Compound  Symmetry  Method  Volume per atom [Å3/atom]  experiment
ScIn2Ga2N5  Cm, #8  HSE06  13.5  -
MoPt3Cu2  P4/mmm  EAM (force field)  13.8  -
Hf2PdAu3  P4mm, #99  MACE-MPA-0 (machine-learned potential)  18.3  -
Mg2Cu2HfSiO8  C2/m, #12  MACE-MPA-0 (machine-learned potential)  10.8  -
LaYCu2  Fm-3m, #225  PBEsol  21.7  -
BeZn2SSe2  Imm2, #44  HSE06  19.9  -
PtTa2S6  C2/m  rev-vdW-DF2  19.2  -
SnP  R-3m, #166  r2SCAN+D3(BJ)  26.7  -
filled beta-Mn-type Mo3Pt2N  -  r2SCAN  13.4  -
CsCl-type YbIr  -  r2SCAN  18.9  volume = 18.73 Å³/atom (diffraction)
TiNbC2  P4/mmm, #123  PET-MAD-S 1.6 (machine-learned potential)  10.8  -
Hf2TiN2  C2/m, #12  r2SCAN  13.0  -
Ti7Sn4  R-3m, #166  r2SCAN  18.9  -
Pd2GeO6  C2/m, #12  r2SCAN+D3(BJ)-ATM  11.4  -
Ba2Cu2TeSe2  P-1, #2  HSE06  29.0  -
BaSr4Ca8  C2/m, #12  PBEsol  45.3  -